Calculated properties

In3 Pd2 [P-3m1] by DFT (r2SCAN) -> magnetic moment 0.00 μB per atom
Na3HTe [Pm-3m] by hybrid DFT (HSE06) -> formation energy -0.73 eV per atom
Cr5 K1 S8 [C2/m] by DFT (r2SCAN) -> largest atomic moment 2.71 μB
Li4ZrTiO6 [C2], gap: G0W0, wavelength: 589, thickness: 500 by DFT (r2SCAN) -> computed Kane energy of the transition across the least direct gap 0.06 eV
Ca1 La1 Pb1 [Pnma] by DFT (r2SCAN) -> density 6.33 g/cm³, cohesive energy 3.60 eV/atom
Ce1 N3 Th1 [C2/m] by DFT (r2SCAN) -> volume 15.5 Å³ per atom
Cl1 Li2 O3 V1 [C2/m] by r2SCAN+rVV10 -> magnetic moment 0.00 μB per atom
Ag1 Cl6 Co1 Cs2 [Fm-3m] by DFT (r2SCAN) -> largest atomic moment 2.25 μB, magnetisation 0.00 T, size of the spin polarisation at Fermi level 0.0 %, lead of parallel spins over the best other order -81.4 meV per magnetic atom
Cs2MoCl6 [I4/mmm] by r2SCAN+U+rVV10 -> formation energy -1.76 eV per atom; vs measured: Cs2MoCl6 (Fm-3m): formation enthalpy = -1512 kJ/mol (single crystal, 298 K)
Cu1 Ni1 O2 [P2_1/m] by DFT (r2SCAN) -> magnetic moment 0.00 μB per atom
KGaS2 [I-42d] by r2SCAN+rVV10 -> formation energy -1.19 eV per atom
CuCo3PtCrS8 [Cm] by DFT (r2SCAN) -> largest atomic moment 2.59 μB, magnetisation 0.00 T, lead of parallel spins over the best other order -44 meV per magnetic atom
Ca2 Mo1 O6 Sr1 [P-1] by r2SCANh -> computed band gap 3.75 eV
H5 Ti4 [R-3m] by DFT (r2SCAN) -> volume 8.5 Å³ per atom
Co1 O2 Rb1 [I-42d], double counting: following, kelvin: 600 by PBEsol+DMFT at 600 K -> magnetic ions' share of the states at the poorer edge of the gap by DMFT, taken as 0 if there is no gap or a wide band sets it 81 %
Ca2 Cr1 O6 Sb1 [P2_1/c] by r2SCAN+U+rVV10 -> density 5.11 g/cm³
Bi1 Na1 Ni3 S2 [R-3m] by r2SCAN+rVV10 -> computed band gap 0.00 eV
Mn1 Nb2 O9 Sr3 [P321], gap: HSE06, wavelength: 589, thickness: 500 by r2SCAN+U with independent particles and HSE06's gap, at long wavelengths -> long-wave refractive index by independent particles 2.10, long-wave birefringence by independent particles 0.034
CsInO2 [P4/nmm] by r2SCAN+rVV10 -> formation energy -1.69 eV per atom
Cl5 Mo1 Tl3 [Cmcm] by r2SCAN+U+rVV10 -> computed least direct gap 2.31 eV
Cs2TeF6 [Fm-3m] by DFT (r2SCAN) -> magnetic moment 0.00 μB per atom
Li2 S2 Zn1 [P3m1] by r2SCANh -> magnetic moment 0.00 μB per atom
PaIr2Ga [P63/mmc] by DFT (PBEsol) -> density 15.99 g/cm³, states at Fermi level 0.62 per eV per atom
Br5 Cs2 Sr1 Tl1 [I4/mcm] by DFT (r2SCAN) -> density 4.29 g/cm³, energy above competing phases 147 meV/atom, cohesive energy 3.12 eV/atom
defect pyrochlore NaTaO3 by DFT (r2SCAN) -> volume 14.1 Å³ per atom; vs measured: NaTaO3 (Pnma): volume = 12.54 Å³/atom (diffraction)
Eu1 Ni1 Si3 [I4mm] by DFT (PBE) -> density 5.95 g/cm³, energy above competing phases -31 meV/atom, cohesive energy 4.67 eV/atom, states at Fermi level 0.45 per eV per atom
Li2MnO2 [P-3m1] by DFT (r2SCAN) -> density 3.69 g/cm³, energy above competing phases 39 meV/atom, cohesive energy 4.34 eV/atom
Ge1 Pb1 S4 Tl2 [Cc] by r2SCAN+rVV10 -> mass that the first step takes up as O2 9.8 %
CsRbPtAs2 [Cmcm] by DFT (r2SCAN) -> volume 32.2 Å³ per atom
B1 F9 Xe1 [P4/n] by r2SCAN+D4 -> density 3.43 g/cm³, energy above competing phases -39 meV/atom
Hg2HfF6 [C2/m] by hybrid DFT (HSE06) -> formation energy -2.77 eV per atom
K2LiCrF6 [Fm-3m] by hybrid DFT (HSE06) -> narrowing of the HSE06 gap on aligning the spins 0.09 eV, HSE06 gap with parallel spins 5.83 eV